First-principles data

- trigonal Pb3 S1 Se5 Sn3 (space group P3m1), V_{Sn}⁰ (site 2 of 3), supercell size: 36 atoms: LC-ωPBE+SOC calculated largest energy gap near the Fermi level 1.103 eV, calculated energy separation between the highest filled and lowest empty states 0.000 eV
- Al4B3P3As4 (space group R3m): HSE06 calculated largest energy gap near the Fermi level 1.251 eV, calculated energy separation between the highest filled and lowest empty states 1.251 eV
- antiferrodistortive SrTiO3: ωB97X calculated largest energy gap near the Fermi level 8.297 eV, calculated energy separation between the highest filled and lowest empty states 8.297 eV; vs observed: band gap 3.25 eV (perovskite, single crystal, 8 K, time-gated photoluminescence)
- zinc blende CdS (space group F-43m), Se_{S}, 1 in every 16 substituted: HSE06@PBE calculated largest energy gap near the Fermi level 2.053 eV, calculated energy separation between the highest filled and lowest empty states 2.053 eV; vs observed: undoped CdS (sphalerite, F-43m): band gap 2.4 eV